First-principles data

Cs3RbH4 (space group Pm-3m) | PET-OMAD-S (machine-learned potential) | Hill-averaged shear modulus G_H: 7.37 GPa | Young's modulus (Voigt–Reuss–Hill average): 17.04 GPa | largest normal-mode wavenumber at the simulation cell's Brillouin-zone center: 564.9 cm-1 | formation energy referenced to the Fm-3m phases of CsH and RbH: 5.835 meV per atom | VRH Poisson's ratio: 0.156 | polycrystalline longitudinal sound velocity: 2.292 km/s
face-centered cubic metallic lead | rSCAN | theoretical energy band gap: 0.00 eV; vs experimental value: band gap = 0 eV (a metal, no gap)
rock-salt silver(I) bromide (space group Fm-3m, cubic) | PET-OMAD-S (machine-learned potential) | cell volume per atom: 22.9 Å3/atom; vs experimental value: volume = 24.07 Å³/atom (diffraction)
SrGaSnH (space group P3m1, trigonal), biaxially strained by -0.8% in the (0001) plane | PBEsol | lowest q = 0 optical phonon frequency ν_opt (minus sign if imaginary): 108.7 cm-1
ordered Mg0.75Zn0.25Se (space group P-43m, cubic) | PET-OMAD-S (machine-learned potential) | transverse elastic wave velocity in the polycrystal: 2.035 km/s | Debye temperature Θ_D from the average sound velocity: 232.6 K
Rb2Na (space group P-3m1, trigonal) | MACE-MPA-0 (machine-learned potential) | enthalpy of mixing ΔH_mix with respect to pure Im-3m rubidium and Im-3m sodium: 30.57 meV per atom
MoTaCN (space group P4/mmm, tetragonal) | PBEsol | N(E) within ~0.2 eV of E_F: 0.522 states/eV per atom | average Fermi velocity: 6.536 10⁵ m/s | free-carrier plasma energy averaged over all directions: 8.218 eV | bare in-plane plasma frequency ω_p,ab: 9.198 eV | bare c-axis plasma frequency ω_p,c: 5.778 eV | product of resistivity and electron mean free path, averaged over directions: 5.391 10⁻¹⁶ Ω m²
WMoN2 (space group P-6m2) | r2SCAN | ΔH_f: -0.37 eV atom⁻¹
cubic Laves phase ZrW2, under biaxial strain of +1% in the (110) plane, other dimensions fixed | PBEsol | bulk resistivity at room temperature: 12.3 micro-ohm cm
B20 CoSi (space group P213) | PBEsol | cell volume per atom: 10.6 Å3/atom
PtCoO2 (space group R-3m, rhombohedral), biaxially strained by +1.5% in the (0001) plane | PBE+U | cell volume per atom: 10.7 Å3/atom
zinc-blende gallium(III) arsenide (space group F-43m, cubic), uniaxial strain ∥ [110]: +1.2% | PBEsol | mass per unit volume: 5.255 g/cc | average distance from each atom to its closest neighbor: 2.453 angstrom | shortest As–neighbor distance in the first coordination shell: 2.453 angstrom | longest As bond length in the first coordination shell: 2.462 angstrom | ⟨ε_⊥⟩: -0.296 %; vs experimental value: unstrained GaAs (F-43m): density = 5.32 g/cm³ (semi-insulating)